Calculated properties

1. PbCdSeTe in No. 160: PBE energy of formation -0.42 eV per atom
2. CsCuCl2Br in No. 63: r2SCAN (remark: doubtful: it includes the strain energy of another functional's geometry) energy of formation -1.31 eV per atom
3. TiMoC in P3m1: PBEsol energy of formation -0.51 eV per atom
4. In3GaTe2Se2 in No. 5: MACE-MPA-0 (machine-learned potential) energy of formation -0.40 eV per atom
5. Sn2SiGeO8 in No. 71: PBEsol energy of formation -1.92 eV per atom
6. CdHgBeZnS4 in Cm: PBE energy of formation -0.59 eV per atom
7. MoSSe in P-3m1, sheet, 1 layer: LDA (remark: doubtful: it includes the strain energy of another functional's geometry) energy of formation -0.86 eV per atom
8. SrPbCl4 (strontium lead chloride) in No. 166: PET-OMAD-S (machine-learned potential) energy of formation -1.87 eV per atom
9. Pb2ZrRuO6 (lead zirconium ruthenium oxide) in No. 87: PBEsol energy of formation -1.82 eV per atom
10. SnSi7 in Cmm2: PBEsol energy of formation 0.16 eV per atom
11. Ga2Al2AsSb3 in No. 8: r2SCAN+rVV10 (remark: doubtful: it includes the strain energy of another functional's geometry) energy of formation -0.27 eV per atom
12. BaCaMg8Y2 in P3m1: PBEsol energy of formation -0.06 eV per atom
13. YScTa2O8 (yttrium scandium tantalum oxide) in No. 3: r2SCAN+D3(BJ)-ATM energy of formation -3.53 eV per atom
14. ScSbSe2Te in No. 160: SevenNet-l3i5+D3(BJ) (machine-learned potential) energy of formation -0.82 eV per atom
15. MnFeAlGaF10 in No. 8: PBEsol energy of formation -2.79 eV per atom
16. Ba2Sr2Zr2SnPbO12 in P-4m2: SCAN (remark: doubtful: it includes the strain energy of another functional's geometry) energy of formation -2.93 eV per atom
17. Sc2TaNbO8 (scandium tantalum niobium oxide) in No. 8: r2SCAN energy of formation -3.32 eV per atom
18. Hf6ZrMoN4 (hafnium zirconium molybdenum nitride) in No. 44: PBE energy of formation -1.13 eV per atom
19. RbK5Cl6 (rubidium potassium chloride) in No. 12: PBEsol energy of formation -2.00 eV per atom
20. LaYAl2O6 in R32: WC (remark: doubtful: it includes the strain energy of another functional's geometry) energy of formation -3.39 eV per atom
21. InTe in Fm-3m: PBE energy of formation -0.30 eV per atom [lab value: InTe (I4/mcm): formation enthalpy -71.2 kJ/mol (298.15 K, direct synthesis in a calorimetric bomb)]
22. Ta4Fe4Bi3Sb (tantalum iron bismuth antimonide) in No. 215: LDA (remark: doubtful: it includes the strain energy of another functional's geometry) energy of formation -0.12 eV per atom
23. WSSe in No. 6, two-dimensional structure, 1 layer: r2SCAN+D3(BJ)-ATM energy of formation -0.74 eV per atom
24. Pb3S2Se in No. 164: LDA energy of formation -0.58 eV per atom